DFT results

## Sc2AsTe (R-3m, no. 166)
PBEsol results
volume per atom: 22.1 A^3/atom

## TaNb2B6 (tantalum niobium boride) (R-3m, no. 166)
HISS+SOC results
calculated energy band gap: 0.00 eV

## Cu3Au-type Pt3Ni, +2.25% [110]/[001] shear strain
r²SCAN+SOC results
net magnetization: 0.40 μB per atom

## CdP2O6 (P-31m, no. 162)
SCAN+rVV10 results
volume per atom: 9.6 A^3/atom
expt.: CdP2O6 (C2/c): volume 13.41 Å³/atom (296 K, diffraction)